Simulation summary

| compound | space group | system | theory | remark | result | experiment |
|---|---|---|---|---|---|---|
| Cu5S3Se2 | R3m | - | PBE | - | average DOS within approximately ±0.2 eV of the Fermi level 0.858 states/eV per atom | - |
| ZrCo6Ge6 | P6/mmm, No. 191 | +4.5% shear strain between [0001] and [1-100] | PBE | - | average DOS within approximately ±0.4 eV of the Fermi level 0.772 states/eV per atom; E(ε) − E(0) 7.372 meV per atom; shear stress component 3.917 GPa | - |
| Ga2AlBN4 | Pm, No. 6 | -1% biaxial strain in the (001) plane | PBEsol | doubtful | hole effective mass mh* harmonically averaged over directions 0.578 m0 | - |
| CaCl2 | Fm-3m | +2% biaxial strain in the (001) plane | PBEsol | - | ρ 2.455 g/cm^3; ⟨dNN⟩ 2.900 angstrom; smallest first-neighbour distance of chlorine 2.900 angstrom; distance from chlorine to the furthest atom in its first coordination sphere 2.900 angstrom; lattice strain perpendicular to the (001) planes -0.683 % | unstrained CaCl2 (hydrophilite, Pnnm): density = 2.152 g/cm³ (given as specific gravity) |
| P4Te3 | R-3m | - | optB88-vdW | - | mean atomic volume 24.2 A^3/atom | - |
| CuSn4AuBi4 | C2, No. 5 | +1.6% biaxial strain in the (001) plane | PBE | - | distance from tin to the furthest atom in its first coordination sphere 3.424 angstrom; lattice strain perpendicular to the (001) planes -1.440 % | - |
| wurtzite GaAs | - | +2.4% uniaxial strain along [0001] | Tersoff (force field) | without LO-TO splitting | ω_max(Γ) 345 cm-1 | GaAs (P63mc): highest zone-centre phonon = 267 cm⁻¹ (nanostructure, Raman scattering at room temperature) |
| BaMnPbBi | Imm2 | +3.6% uniaxial strain along [001], other dimensions held | PBEsol | - | average DOS within approximately ±0.2 eV of the Fermi level 0.598 states/eV per atom; maximum spin magnetic moment on a single atom 3.995 μB | - |
| Na2VAlO4 | C2/m, No. 12 | spins alternating (001) planes | PBE | - | net magnetic moment μ 0.00 Bohr magnetons per atom | - |
| Na4Ga4SSe7 | P3m1, No. 156 | - | r2SCAN+D3(BJ) | - | enthalpy of formation -0.19 eV per atom | - |
| ScAuZn | Cmcm, No. 63 | - | AM05 | - | average DOS within approximately ±0.2 eV of the Fermi level 0.406 states/eV per atom | - |
| cubic perovskite KNbO3 | - | +2% biaxial strain in the (001) plane | LAK | - | E(ε) − E(0) 12.77 meV per atom; mean in-plane stress (negative in compression) 8.082 GPa | - |
| cubic CsPbBr3 | Pm-3m | +0.8% uniaxial strain along [111] | PBE | - | electron band mass 0.23 m0 | - |
| SiGe | P6_3/mmc, No. 194 | - | PBE | - | average band velocity magnitude at EF 11.74 10⁵ m/s | - |
| Nb4S3Se5 | P3m1, No. 156 | -1.5% biaxial strain in the (0001) plane | GFN1-xTB (tight binding) | - | computed bandgap 0.00 eV | - |
| Ba2Ca3FeAl8 | R3m | - | PBE | - | maximum spin magnetic moment on a single atom 2.360 μB | - |
| PbGeSi | P3m1, No. 156 | on the lattice of SnGeSi | PBEsol | - | average DOS within approximately ±0.4 eV of the Fermi level 0.186 states/eV per atom | - |
| Al4Sb3As | P-43m, No. 215 | - | PBE+SOC | - | electron band mass 0.17 m0 | - |
| fluorite-type LuH2 | Fm-3m | - | LDA | - | average DOS within approximately ±0.2 eV of the Fermi level 0.190 states/eV per atom; average band velocity magnitude at EF 7.180 10⁵ m/s | - |
| BiRuFe2O6 | R3, No. 146 | - | WC | doubtful: it includes the strain energy of another functional's geometry | enthalpy of formation -1.10 eV per atom | - |
| eskolaite (Cr2O3) | - | -0.75% uniaxial strain along [0001] | LDA | - | net magnetic moment μ 0.00 Bohr magnetons per atom | - |
| L12-ordered Fe3Au | - | - | LDA | doubtful | net magnetic moment μ 1.92 Bohr magnetons per atom | - |
| AgO2 | Cmcm | - | PBE+D3(BJ) | - | ρ 6.440 g/cm^3; ⟨dNN⟩ 2.029 angstrom; unit cell dimension a 3.066 angstrom; lattice parameter b 10.31 angstrom; unit-cell parameter c 4.563 angstrom; mean bond length between the Ag site and its 4 nearest neighbours 2.030 angstrom | - |
| Na4LiF5 | I4/mmm | - | PET-MAD-S 1.6 (machine-learned potential) | without LO-TO splitting | ω_max(Γ) 476 cm-1 | - |